Simulation summary

| compound | symmetry | case | measured | functional | computed band gap [eV] |
|---|---|---|---|---|---|
| RhPS | No. 31 | - | - | GW (G0W0@r²SCAN) | 1.24 |
| LiGeClF2 | No. 11 | - | - | HSE06 hybrid DFT | 5.58 |
| SrPoO3 | No. 161 | - | - | HSE06 hybrid DFT | 2.97 |
| ZrAuIn | No. 216 | - | - | HSE06 hybrid DFT | 0.68 |
| chalcopyrite AgAlS2 | - | - | band gap 3.13 eV (single crystal, room-temperature gap) | r²SCAN+D4 | 2.55 |
| Cd(OH)Br | No. 12 | - | - | DD-r²SCANH with spin-orbit coupling | 4.86 |
| Ca4Bi2O | I4/mmm | - | - | HSE06 hybrid DFT | 1.42 |
| ThCr2Si2-type BaCu2S2 | - | - | BaCu2S2 (α, Pnma): band gap 2.3 eV | HSE06 hybrid DFT | 1.42 |
| Sn4As3I | No. 221 | - | - | r²SCAN+rVV10 | 0.00 |
| Cs2CdO2 | No. 139 | - | - | HSE06 hybrid DFT | 3.05 |
| Cs4(N3)3Br | No. 204 | start: r²SCAN | - | GW (G0W0@r²SCAN) | 6.40 |
| K2O2 | No. 189 | - | - | DD-r²SCANH | 6.60 |